Formula, Symmetry, System, Functional, Remark, Result, experiment
VC2, P6/mmm, on the lattice of VB2, r2SCAN meta-GGA, -, magnetic moment 0.26 μB/atom, -
TiNi₂Si₂, P4/mbm, on the lattice of MoNi2Si2, HSE06 hybrid DFT, -, computed E_g 0.00 eV, -
TiReSSe₃, P3m1, -, r²SCAN+D3(BJ), -, frequency of the lowest Γ-point optical mode (negative values denote imaginary frequencies) 27.83 1/cm, -
CaYZn₂, Fm-3m, -, r²SCAN+SOC, -, DOS within ~0.2 eV of E_F 0.572 states/eV per atom; average v_F 5.521 10⁵ m/s, -
CaF2-type platinum dialuminide, -, -, SevenNet-l3i5 (machine-learned potential), -, cell volume per atom 17.5 A^3/atom, volume = 17.20 Å³/atom (diffraction)
Cd₂Si₂P₃Sb, C2, on the lattice of Cd2Si2P3As, DFT (PBEsol), doubtful, static dielectric constant 14.6, -
TaRh2, Cmcm, -2.4% biaxial strain in the (010) plane, HISS, -, cell volume per atom 14.4 A^3/atom, -
AgGa₃As₂Se₂, P-4m2, -, HSE06 hybrid DFT, without LO-TO splitting, top zone-centre optical mode 281 1/cm, -